| Formula | Space group | System | experiment | Functional | Remark | Result |
|---|---|---|---|---|---|---|
| monoclinic NbO4Y | P21/c, #14 | (100) in-plane biaxial strain of -0.5% | unstrained NbO4Y (C2/c): volume 12.22 Å³/atom (diffraction) | PBEsol | - | volume 12.9 Å³/atom |
| trigonal GeSi4Sn | P3m1, #156 | -1.5% axial strain in the [1-100] direction | - | GFN1-xTB (tight binding) | without LO-TO splitting | highest zone-center phonon 437 cm-1 |
| 6H-SZn | P63mc, #186 | (0001) in-plane biaxial strain of -4.5% | - | PBE | - | strain normal to the (0001) plane 2.847 % |
| Fe2Te3O8 | C2/c | - | - | r2SCAN | - | largest spin moment on one atom 3.640 μB |
| orthorhombic O6PbSr2Zr | Pmm2, #25 | at 6 GPa | - | PBEsol | - | electron effective mass 0.28 m_e |
| NbS2 | - | 2D slab | - | PBE | - | work function 5.29 eV |
| monoclinic CuF4Na2 | P21/c, #14 | (100) in-plane biaxial strain of -0.75% | unstrained CuF4Na2 (P21/c): volume 12.26 Å³/atom (diffraction) | PET-OMat-S (machine-learned potential) | - | volume 12.7 Å³/atom |
| triclinic Cr8O16Rb | P-1, #2 | - | - | r2SCAN | - | magnetic moment 0.68 μB/atom |
| orthorhombic GeN4SiSn2 | Pmc21, #26 | - | - | LDA | - | theoretical smallest direct gap 1.228 eV |
| W3NbS4Te4 | Pm | - | - | r²SCAN+D3(BJ) | - | lattice constant a 6.132 Å; lattice constant b 3.301 Å; lattice constant c 13.36 Å; density 7.880 g/cm³; mean distance to the nearest neighbour 2.536 Å; β of the conventional cell 90.20 ° |
| monoclinic Al2GaInN6Sc2 | C2, #5 | - | - | PBEsol | - | volume 10.3 Å³/atom |
| CdHg2ZnTe4 | Pmm2 | +1.2% uniaxial strain along [001] | - | Stillinger-Weber (force field) | - | energy relative to the unstrained cell 0.530 meV/atom; uniaxial stress, positive in tension 0.438 GPa |
| CoPt | P-6m2 | on the lattice of CoCu | CoPt (P4/mmm): ordered moment 1.7 μB (for Co, on a powder) | PBE | - | density of states within about 0.2 eV of the Fermi level 0.819 states/eV per atom; mean Fermi velocity 4.566 10⁵ m/s; spin polarisation near the Fermi level -62.41 %; largest spin moment on one atom 1.726 μB |
| orthorhombic AuCuPdSn | Pmm2, #25 | (100) in-plane biaxial strain of -1.2% | - | PBE | - | volume 16.9 Å³/atom |
| Fe5Pt2Ni3 | P2/m | at 4 GPa | - | PBE | - | density of states within about 0.2 eV of the Fermi level 0.625 states/eV per atom; spin polarisation near the Fermi level -34.05 %; largest spin moment on one atom 2.676 μB |
| CsCuVN2 | P-4m2 | - | - | PBEsol | - | volume 16.5 Å³/atom |